GaAs, Ti_Ga | the study of a defect (r²SCAN, against HSE06's band edges) | defect formation energy E_f (E_F at midgap, most favorable chemical potentials): 1.73 eV
perovskite GdNiO3 [Pnma, orthorhombic] | r2SCAN (remark: the magnetic order is undecided) | maximum atomic magnetic moment μ_max: 6.86 μ_B | magnetization: 1.74 T | absolute spin polarisation at the Fermi level: 100 % | magnetic energy difference ΔE = E_other − E_FM (lowest-energy other order): 0.0 meV per magnetic atom; vs lab value: saturation moment per atom 1.5 μB (powder, in a saturating field, 2 K, magnetization to 14 T)